Calculations on the AgCuF$_6$(11$\bar{2}$0) surface (R$\bar{3}$) (13.1 Å thick film) with HSE06 hybrid DFT (remark: doubtful: it includes the strain energy of another functional's geometry) yield a surface formation energy of 0.56 J/m². With HSE12s, we obtain for TaCr2 (Fd-3m) an electronic density of states near the Fermi level (within about 0.4 eV) of 0.599 states/eV per atom. With rev-vdW-DF2, we obtain for Lu$_5$SbTeO$_{12}$ (P1) a m$_e$* of 2.44 mₑ. With r2SCAN meta-GGA, we obtain for a neutral vacant bromine site (VBr) in a sheet of RhPoBr (calculated in a cell of 36 atoms) a total magnetization of the cell of 1 μ_B and a max. atomic spin moment m$_s$ of 0.117 μ_B. Calculations on a zinc dopant on a ruthenium site (ZnRu) in RuN$_2$ (Pnnm) (1/8 substitution) with GGA-PBEsol yield an electronic density of states near the Fermi level (within about 0.4 eV) of 0.399 states/eV per atom. Calculations on Ag substituting for Ti in TiS2 (I41/amd) (1 in 8) with GGA-PBEsol yield a computed ε(lowest unoccupied) − ε(highest occupied) of 0.000 eV. Experimentally, P (black phosphorus, 3 layers, Cmce) has an optical gap of 0.84 eV (few layers, 3 layers, 300 K, photoluminescence). Calculations on a 2D slab of P (P$\bar{3}$m1) (2L) with HSE06+D3(BJ) yield a computed E$_{gap}$ of 1.91 eV. With r2SCAN meta-GGA, we obtain for Pb substituting for Sn (site 1 of 3) in Sn3Ge6Si (Cm) (1 in 9) a unit cell dimension a of 13.88 angstrom, a cell length b of 4.199 angstrom, a cell parameter along the c axis of 10.29 angstrom, a mean distance between the dopant and its 4 nearest neighbours of 2.674 angstrom and a per-atom volume change ΔV/V$_0$ of 0.640 %.